Simulation summary

r2SCAN predicts that Bi$_{2}$TeS$_{2}$ (R3m, no. 160) has a volumetric mass density of 6.76 g/cc and a cohesion energy of 2.91 eV per atom. r2SCAN+D4 predicts that SbOCl (Ama2) has a magnetic moment per atom of 0.00 μB/atom. r2SCAN+rVV10 predicts that LuCo$_{2}$SiC (Cmcm, no. 63) has a flat-surface absorptance averaged over the solar spectrum of 49 %, a −Re(ε)/Im(ε) at a wavelength of 633 nm of 0.00 and a spectral reflectance at 633 nm of 53 %. r2SCAN gives Pt$_{5}$Al$_{2}$B (I$\bar{4}$2m, no. 121) an atomic volume of 14.3 Å³ per atom. r2SCAN+rVV10 gives 2H beta-copper(I) thiocyanate (remark: without LO-TO splitting) a maximum zone-center phonon frequency (no LO-TO splitting) of 2204 1/cm. As measured, CuSCN (3-layer polytype, R3m) has a highest zone-centre phonon of 2173 cm⁻¹ (powder, Raman). r2SCAN gives Na$_{6}$MgCl$_{8}$ Suzuki phase a static k value of 5.1. PBEsol predicts that ZrTc$_{3}$ (Fm$\bar{3}$m, no. 225) has a magnetic moment per atom of 0.00 μB/atom. r2SCAN+rVV10 predicts that Tl2Hg3S4 (C2/c) has a static k value of 20.2. r2SCAN gives thallium formate (Pnna, no. 52) a magnetic moment per atom of 0.00 μB/atom. HSE06 predicts that K$_{3}$NbSe$_{4}$ (I$\bar{4}$3m, no. 217) has a ΔE$_{f}$ of -1.22 eV per atom. r2SCAN predicts that PdCu$_{2}$Al$_{6}$ (P$\bar{6}$2m, no. 189) has a ΔE$_{f}$ of -0.26 eV per atom. r2SCAN+D4 gives LaZnGeI (P$\bar{3}$m1, no. 164) an atomic volume of 29.3 Å³ per atom. r2SCAN gives BaIrAs (P2$_{1}$3, no. 198) an electrical resistivity at 300 K of 53.4 μΩ cm. r2SCAN predicts that VP3 (Pnma) has an atomic volume of 14.6 Å³ per atom. r2SCAN+rVV10 gives AgGaI4 (I-4) a volumetric mass density of 4.95 g/cc, a signed distance to the hull of all other phases (positive above) of -27 meV atom⁻¹ and a cohesion energy of 2.48 eV per atom. r2SCAN+rVV10 gives SrSn$_{2}$As$_{2}$ (P$\bar{3}$m1, no. 164) an atomic volume of 29.1 Å³ per atom. As measured, SrSn2As2 (R3m) has a volume of 27.27 Å³/atom (diffraction).